HSE06@PBE predicts that TlGaTeSe (space group Ima2) has a computed band gap of 0.63 eV.
GW (G0W0@PBE) gives CsCl-type CsF (space group Pm-3m) a computed band gap of 9.01 eV. Experiment gives CsF (Fm-3m) a band gap of 9.9 eV.
PBEsol predicts that a 2D sheet of S1 Se5 W3 has a computed band gap of 1.72 eV.
PBE predicts that Ge3 V1 (space group Pm-3n) (+1.5% axial strain along [111] at fixed cross-section) has a computed band gap of 0.00 eV.
PBEsol gives BaFe2OS2 (space group Pmmn) a computed band gap of 0.00 eV.
r2SCAN+rVV10 predicts that Hf1 O8 Si1 Zr2 (space group Pmm2) (at the lattice parameters of HfZr2TiO8) has a computed band gap of 1.96 eV.
PBE gives ordered ZnS0.5Se0.5 (space group Ima2) a computed band gap of 1.42 eV.
LDA predicts that In3B5Sb8 (space group P3m1) has a computed band gap of 0.00 eV.
HSE06@PBE predicts that Al2 As3 Ga1 (space group P3m1) has a computed band gap of 1.89 eV.
PBEsol gives KYSn2O6 (space group Amm2) a computed band gap of 1.53 eV.
HSE06 gives ZrS2 (space group Pca21) a computed band gap of 1.76 eV. When ZrS2 (P-3m1) is measured, the band gap is 1.78 eV (single crystal, optical absorption).
r2SCAN predicts that Cu3S2 (space group P4mm) has a computed band gap of 0.00 eV.
r2SCAN+D3(BJ) predicts that Bi3 S2 Sb3 Se4 (space group P3m1) (under an applied pressure of 4.5 GPa) has a computed band gap of 0.00 eV.
HSEsol gives Mn1 Se1 (space group R-3m) a computed band gap of 2.14 eV. In the lab, Mn1 Se1 (NaCl type, Fm-3m) shows a band gap of 2.5 eV.
PBEsol gives C54 TiSi2 (space group Fddd) (-1.6% biaxial strain in the (010) plane) a computed band gap of 0.00 eV. As measured, unstrained TiSi2 (Fddd) has a band gap of 0 eV (a metal, no gap).
revTPSS predicts that ordered Ge1.5Si1.5N4 (space group P-6) (+1.5% (0001) biaxial strain) has a computed band gap of 2.98 eV.
PBEsol+D3 gives Al3 As2 P1 (space group P3m1) a computed band gap of 1.34 eV.
PBE predicts that Ge1 K2 Mg1 O4 (space group F-43m) has a computed band gap of 2.45 eV.
GFN1-xTB (tight binding) predicts that ordered Ge0.5Si2.5N4 (space group I-4) (+1.6% (001) biaxial strain) has a computed band gap of 3.57 eV.
PBEsol predicts that 21R-SiC (+3% strain applied along the [1-100] axis) has a computed band gap of 1.51 eV. Experiment gives unstrained SiC (21R, R3m) a band gap of 2.86 eV (4.2 K, indirect, exciton gap (exciton binding energy not added)).
HSE06 gives Bi2 Hg3 (space group P-3m1) a computed band gap of 0.00 eV.
HSE06@PBE predicts that CsCl-type CsI (space group Pm-3m) has a computed band gap of 4.58 eV. Experimentally, CsI (Pm-3m) has a band gap of 6.14 eV (9 K, three-photon spectroscopy).
HSE06 predicts that Cl4 Cu1 In1 (space group Cmmm) (under an applied pressure of 6 GPa) has a computed band gap of 1.85 eV.
PBEsol predicts that Al1 Ga2 P3 (space group Cmc2_1) ((100) in-plane biaxial strain of +2.4%, no out-of-plane cell relaxation) has a computed band gap of 1.32 eV.
HSE06 predicts that C1 Ge1 Si1 Sn1 (space group Pmn2_1) (-2% strain applied along the [001] axis) has a computed band gap of 0.78 eV.
PBE0 gives Hf1 O9 Pb3 Ti2 (space group P4/mmm) a computed band gap of 3.61 eV.
HSEsol gives Na4 O9 P2 Ti1 (space group Cmme) (+2% axial strain along [001] at fixed cross-section) a computed band gap of 4.50 eV.
BLYP gives O6 Pb2 Ru1 Sn1 (space group P4/mmm) a computed band gap of 0.00 eV.
SCAN gives ordered Sn0.5Ge2.5Pb2 (space group Imm2) a computed band gap of 0.00 eV.
MS2 predicts that IrHf2NbO8 (space group Cmm2) (+2.4% uniaxial strain along [100], other dimensions held) has a computed band gap of 0.67 eV.
HSE03 gives Pb6SnSe7 (space group R-3) (on the lattice of Pb6SnS7) (remark: doubtful: the step to a band edge, which was taken from another method's bands, may not hold here) a computed band gap of 0.00 eV.
HSE06@PBE predicts that Hf1 Pt1 S4 (space group C2/m) has a computed band gap of 1.14 eV.